{"formula": "ε-nickel nitride", "xc": "r2SCAN", "volume [Å³ per atom]": 9.6}
{"formula": "tetragonal perovskite lead titanate", "case": "+0.8% biaxial strain in the (110) plane", "xc": "LDA", "volume [Å³ per atom]": 12.3, "measured": "unstrained PbTiO3 (P4mm): volume 12.62 Å³/atom (298 K, diffraction)"}
{"formula": "Al3CuRu4Nb2", "sg": "#38", "case": "-1.6% biaxial strain in the (010) plane", "xc": "PBEsol", "volume [Å³ per atom]": 13.9}
{"formula": "B2 cobalt aluminide", "case": "at 3 GPa", "xc": "EAM (force field)", "volume [Å³ per atom]": 10.7}
{"formula": "IrCo", "sg": "#129", "case": "P4/nmm order with 17% unlike pairs", "xc": "PBE", "volume [Å³ per atom]": 12.8}
{"formula": "cubic CsO4Cl", "xc": "LDA", "volume [Å³ per atom]": 18.1, "measured": "volume 21.01 Å³/atom (diffraction)"}
{"formula": "chalcopyrite magnesium silicon nitride", "case": "-1.2% biaxial strain in the (001) plane", "xc": "PBEsol", "volume [Å³ per atom]": 10.6}
{"formula": "rutile tin dioxide", "sg": "#136", "case": "+0.75% biaxial strain in the (110) plane", "xc": "r2SCAN", "volume [Å³ per atom]": 12.3, "measured": "unstrained SnO2 (P42/mnm): volume 11.91 Å³/atom (diffraction)"}
{"formula": "CoFe7", "sg": "#71", "case": "+0.5% biaxial strain in the (001) plane", "xc": "MEAM (force field)", "volume [Å³ per atom]": 11.8}
{"formula": "NaCl-type neodymium monosulfide", "case": "+2% biaxial strain in the (001) plane", "xc": "PBE", "volume [Å³ per atom]": 25.1, "measured": "unstrained NdS (Fm-3m): volume 22.92 Å³/atom (diffraction)"}
{"formula": "Ni3Pt3Mn2", "sg": "#99", "xc": "r2SCAN", "volume [Å³ per atom]": 13.2}
{"formula": "cubic ruthenium ditelluride", "xc": "LDA", "volume [Å³ per atom]": 21.9, "measured": "volume 21.75 Å³/atom (diffraction)"}
{"formula": "wurtzite ZnSe", "sg": "P63mc", "xc": "Stillinger-Weber (force field)", "volume [Å³ per atom]": 22.8, "measured": "volume 22.39 Å³/atom (diffraction)"}
{"formula": "Co3La2", "sg": "#64", "case": "+2.4% uniaxial strain along [001]", "xc": "PET-OMat-S (machine-learned potential)", "volume [Å³ per atom]": 19.1, "measured": "unstrained Co3La2 (Cmce): volume 19.59 Å³/atom (diffraction)"}
{"formula": "CoSrNO2", "sg": "#123", "case": "+0.8% uniaxial strain along [110]", "xc": "PET-OMat-S (machine-learned potential)", "volume [Å³ per atom]": 11.7}
{"formula": "MgZn5Se3Te3", "sg": "P3m1", "xc": "PET-OMat-S (machine-learned potential)", "volume [Å³ per atom]": 27.2}
{"formula": "NbCl2Br2", "sg": "#8", "case": "at 3 GPa", "xc": "PBE+D3(BJ)", "volume [Å³ per atom]": 23.6}
{"formula": "hexagonal close-packed magnesium", "case": "-1% biaxial strain in the (0001) plane", "xc": "PW91", "volume [Å³ per atom]": 22.6, "measured": "unstrained Mg (P63/mmc): volume 23.79 Å³/atom (diffraction)"}
{"formula": "Mg14ZnSb", "sg": "P-6m2", "xc": "optB88-vdW", "volume [Å³ per atom]": 22.1}
{"formula": "Cu6Sn5", "sg": "C2/c", "xc": "MACE-MPA-0 (machine-learned potential)", "volume [Å³ per atom]": 18.3, "measured": "volume 17.78 Å³/atom (diffraction)"}
{"formula": "NiFe", "sg": "Pm-3m", "case": "at 5 GPa", "xc": "PET-OMat-S (machine-learned potential)", "volume [Å³ per atom]": 10.9, "measured": "NiFe (P4/mmm) at ambient pressure: volume 11.49 Å³/atom (diffraction)"}
{"formula": "TaNiSi", "sg": "F-43m", "xc": "PBEsol", "volume [Å³ per atom]": 14.7}
{"formula": "calcite-type iron carbonate", "case": "-1% biaxial strain in the (11-20) plane", "xc": "PBEsol", "volume [Å³ per atom]": 9.3, "measured": "unstrained FeCO3 (R-3c): volume 9.77 Å³/atom (diffraction)"}
{"formula": "rhombohedral graphite (carbon)", "sg": "#166", "case": "+0.75% biaxial strain in the (0001) plane", "xc": "rev-vdW-DF2", "volume [Å³ per atom]": 8.9, "measured": "unstrained C (R-3m): volume 8.74 Å³/atom (diffraction)"}
{"formula": "1T-platinum disulfide", "case": "-2.4% biaxial strain in the (0001) plane", "xc": "rev-vdW-DF2", "volume [Å³ per atom]": 18.3, "measured": "unstrained PtS2 (P-3m1): volume 18.26 Å³/atom (diffraction)"}
{"formula": "quartz (silica)", "sg": "#154", "xc": "PBE", "volume [Å³ per atom]": 13.4, "measured": "volume 12.56 Å³/atom (diffraction)"}
{"formula": "TiRu2HfO8", "sg": "#6", "case": "at 8 GPa", "xc": "r2SCAN", "volume [Å³ per atom]": 10.6}
{"formula": "GaScN2", "sg": "#123", "case": "+1.6% uniaxial strain along [110]", "xc": "PET-MAD-S 1.6+D3(BJ) (machine-learned potential)", "volume [Å³ per atom]": 10.5}
{"formula": "CuSbTe2", "sg": "P3m1", "xc": "LDA", "volume [Å³ per atom]": 29.7}
{"formula": "CrMn2GaN", "sg": "Pmm2", "xc": "LDA", "volume [Å³ per atom]": 10.2}
{"formula": "Ti2BiScO6", "sg": "#123", "xc": "PBEsol", "volume [Å³ per atom]": 11.6}
{"formula": "Ge3Si5", "sg": "#35", "case": "at 4 GPa", "xc": "GFN1-xTB (tight binding)", "volume [Å³ per atom]": 21.8}